Sr3PCl3 [Pm-3m] by DFT (PBEsol) → formation energy per atom -2.1 eV/atom
B2 RuAl [Pm3̄m, cubic], constrained to the RuGa lattice by DFT (PBE) → calculated energy gap 0.0 eV; vs measured: unstrained RuAl (Pm-3m): band gap 0 eV (metallic, no gap)
Hf3ZrO8 [Amm2] by PET-OMAD-S+D3(BJ) (machine-learned potential) → average volume per atom 11 Å³ per atom
HfMoZr2Te8, sheet by AM05 (remark: doubtful) → density of states N(E) averaged over approximately E_F ± 0.2 eV 0.539 states/eV per atom
Ge₂SiN₄ [P2₁/m, monoclinic] by r2SCAN meta-GGA → calculated lowest direct bandgap 3.047 eV
Ni₂AlAs [Pmc2₁, orthorhombic] by DFT (PBE) → density of states N(E) averaged over approximately E_F ± 0.2 eV 0.379 states/eV per atom
Ta₂Pt₂SSe₇ [Pm, monoclinic], under biaxial strain of +2.25% in the (001) plane by PBE+D3(BJ) → density of states N(E) averaged over approximately E_F ± 0.4 eV 0.364 states/eV per atom, ΔE vs. the undeformed cell 9.331 meV atom⁻¹, mean in-plane normal stress in the tension-positive convention 3.231 GPa
RhCo [P-6m2], -2.4% biaxial strain in the (10-10) plane by vdW-DF → magnetization M 1.3 μB per atom
Ca3CdO4 [Cmmm] by DFT (PBEsol) (remark: without LO-TO splitting) → ω_max(Γ) 468 1/cm
In₂GeSiO₇ [Cm, monoclinic], under uniaxial strain of -2% in the [100] direction by HSE06@PBE → calculated lowest direct bandgap 4.365 eV
TaB2 [P63/mmc] by DFT (PBE) → formation energy per atom -0.7 eV/atom; vs measured: TaB2 (P6/mmm): formation enthalpy -209.3 kJ/mol, or -0.7231 eV/atom (298 K)
SnGeSi2O8 [Immm], +2% uniaxial strain along [100] by DFT (PBEsol) → hole effective mass (harmonic mean over directions) 1.302 m_e, ΔE vs. the undeformed cell 4.639 meV atom⁻¹, σ_uniaxial (tensile > 0) 8.100 GPa
SnSi₂ [Imma, orthorhombic] by GFN1-xTB (tight binding) → average volume per atom 25 Å³ per atom
cubic Na₃Bi by r2SCAN meta-GGA → frequency of the lowest Γ-point optical mode (negative values denote imaginary frequencies) 78.62 1/cm
La2ScIn9 [P-3m1] by SevenNet-l3i5 (machine-learned potential) → polycrystalline shear modulus in the Voigt-Reuss-Hill approximation 13.24 GPa, VRH-averaged elastic modulus E 36.34 GPa, elastic stiffness c11 65.81 GPa, elastic stiffness c12 37.64 GPa, elastic stiffness c13 37.20 GPa, elastic stiffness c33 72.54 GPa
stannite Cu₂ZnGeTe₄, under uniaxial strain of +3% in the [001] direction by DFT (PBEsol) → mean transverse normal strain -1.096 %
SrCaO₂ [P6̄m2, hexagonal] by HSE06@PBE → calculated lowest direct bandgap 5.008 eV
FeMnSSe [R3m, rhombohedral], biaxially strained by +2.4% in the (101̄0) plane, cell otherwise fixed by DFT (PBEsol) → nearest-neighbor distance averaged over all atoms 2.357 angstrom, minimum first-shell coordination distance d_min of Mn 2.424 angstrom, longest Mn bond length in the first coordination shell 2.640 angstrom
HfPt2CoSi4 [Pm], on the lattice of TiPt2CoSi4 by LAK → density of states N(E) averaged over approximately E_F ± 0.2 eV 0.267 states/eV per atom
Sn₂SSe [Amm2, orthorhombic] by DFT-LDA → calculated energy gap 0.3 eV
In5Ga3Te8 [C2] by PET-OMAD-S (machine-learned potential) → compression modulus 24 GPa
Sr₂CdTeO₆ [C2/m, monoclinic] by DFT (PBEsol) → calculated energy gap 1.8 eV; vs measured: Sr2CdTeO6 (P21/c): band gap 3.8 eV (powder, diffuse reflectance)
PdPtSi₂ [Pmc2₁, orthorhombic] by PET-OMat-S (machine-learned potential) (remark: without LO-TO splitting) → ω_max(Γ) 389 1/cm
HfNb₃O₈ [Pmmm, orthorhombic], under biaxial strain of +1.6% in the (001) plane by DFT (PBEsol) → average volume per atom 12 Å³ per atom
YGaAl₂N₄ [P4̄2m, tetragonal], +5.4% shear, axes [110] and [001] by RPBE → average electron effective mass 0.24 m_e
vacancy-ordered double perovskite K₂TiCl₆ [Fm3̄m, cubic], under uniaxial strain of +0.8% in the [110] direction by DFT (PBEsol) → ΔE vs. the undeformed cell 0.029 meV atom⁻¹, σ_uniaxial (tensile > 0) 0.158 GPa
CsCl-type IrAl by DFT-LDA → mass per unit volume 13.88 g cm⁻³, nearest-neighbor distance averaged over all atoms 2.573 angstrom, a 2.971 angstrom, average distance from the Ir site to its 8 nearest neighbors 2.573 angstrom; vs measured: density 13.709 g/cm³ (X-ray), a = 2.983 Å (CsCl type)
Mg₃Zn₅O₈ [P3m1, trigonal], ordering with P3m1 symmetry, 25% of pairs unlike by SevenNet-l3i5 (machine-learned potential) → average volume per atom 12 Å³ per atom
PdPtGe2 [Pmc21] by MACE-MPA-0 (machine-learned potential) → formation energy per atom -0.5 eV/atom
Ge₃Si₃N₈ [P6̄, hexagonal], under uniaxial strain of -1% in the [0001] direction by PET-OMat-S (machine-learned potential) → average volume per atom 12 Å³ per atom
InAuS₃ [Cc, monoclinic], under biaxial strain of -0.75% in the (001) plane by DFT (PBEsol) → longest S bond length in the first coordination shell 2.627 angstrom, relative change in the (001) interplanar spacing 0.284 %
VCoSi [F4̄3m, cubic], under biaxial strain of +3% in the (001) plane by PET-OMat-S (machine-learned potential) → ΔE vs. the undeformed cell 24.03 meV atom⁻¹, mean in-plane normal stress in the tension-positive convention 9.554 GPa